Calculated properties

With LDA+U, we obtain for a neutral In vacancy in Cu2InAlO4 [R-3m] (32-atom cell) a net spin magnetization integrated over the cell of 3 μB and a highest spin magnetic moment among all atomic sites of 0.244 μB.
Calculations on Bi substituting for Se in PdSe2 [Pbca] (1 in 16) with PET-OMAD-S (machine-learned potential) (remark: doubtful: it includes the strain energy of another functional's geometry) yield a substitution energy E_sub of -0.1 eV.
With rSCAN, we obtain for a diamond-cubic germanium(110) slab (10.0 Å film, hydrogen-capped) a valence band maximum below the vacuum level of 4.6 eV.
Calculations on the (10-10) face of KAlMo2O8 (potassium aluminium molybdate) [P-3m1] (4.9 Å film) with r2SCAN yield a valence band maximum below the vacuum level of 6.5 eV.
Calculations on the (11-20) face of CsBiF6 (caesium hexafluorobismuthate) [R-3] (8.0 Å film) with PBEsol yield a ⟨dNN⟩ of 2.140 angstrom, an extent of the slab's atomic coordinates along the surface normal of 7.273 angstrom and a minimum nearest-neighbour distance of 2.000 angstrom.
With PBE, we obtain for ordered AlP0.5Sb0.5 [P3m1] (remark: doubtful: it includes the strain energy of another functional's geometry) an E_f of -0.3 eV atom⁻¹.
With HSE06, we obtain for a two-dimensional crystal of ordered W0.5Mo0.5S2 [Pmma] (3 layers) a calculated lowest direct bandgap of 2.138 eV. Experimentally, bulk W0.5Mo0.5S2 (alloy, 2H, P63/mmc) has a smallest direct gap of 1.94 eV (80 K, reflectance spectroscopy).
Calculations on Cd1 O3 Zn2 [R3] with r2SCAN yield an E_f of -1.5 eV atom⁻¹.
With PBEsol, we obtain for a Se dopant on a Cl site (SeCl) in As1 Cl1 Mg2 [P3m1] (under -1.2% of biaxial strain in the (0001) plane (on the ordered crystal's own axes), 25% Se) an a-axis lattice constant of 3.984 angstrom, a unit cell dimension c of 6.668 angstrom, an avg. dopant–NN distance of 2.505 angstrom and a lattice volume change on a per-atom basis of 2.012 %.
With PBEsol, we obtain for an ordered In0.75Ga0.25N(010) slab [Cm] (6.9 Å film) a valence band maximum below the vacuum level of 5.5 eV.
With r2SCAN, we obtain for L10 NiFe [P4/mmm] a density of electronic states g(E) within roughly 0.4 eV on either side of the Fermi level of 0.565 states/eV per atom, a degree of spin polarisation around EF of -52.74 % and a highest spin magnetic moment among all atomic sites of 2.882 μB. As measured, Fe0.5Ni0.5 (alloy, Fm-3m) has an ordered moment of 2.54 μB (single crystal, for Fe, 300 K, disordered, neutron scattering).
With LDA, we obtain for Pt3 S1 Se5 [P3m1] a density of electronic states g(E) within roughly 0.4 eV on either side of the Fermi level of 0.251 states/eV per atom.